First-principles data

At the PBEsol level, RuSiZr (space group P-62m) shows a computed band gap Eg of 0.00 eV. Experiment gives it a band gap of 0 eV (Fe2P type, a metal, no gap). According to HSE06, Ba2Nb4O18Zr3 (space group P21/c) has a computed band gap Eg of 4.87 eV. According to HSE06, Hf3O8Sn (space group P-1) has a computed band gap Eg of 5.14 eV. According to G0W0 with spin-orbit coupling, K2TeBr2Cl4 (space group P21/c) has a computed band gap Eg of 3.93 eV. According to HSE06, ZnBeSi2N4 (space group Pc) has a computed band gap Eg of 6.04 eV. At the HSE06 level, Ba3In2O6 (space group Pmc21) shows a computed band gap Eg of 3.16 eV. Measurements on Ba3In2O6 (tetragonal, I4/mmm) find a band gap of 2.8 eV (powder). At the r²SCAN+D4 level, NbSeTe (space group P21/m) shows a computed band gap Eg of 0.00 eV. According to r2SCAN, Sn3ZnZr5 (space group P63/mcm) has a computed band gap Eg of 0.00 eV.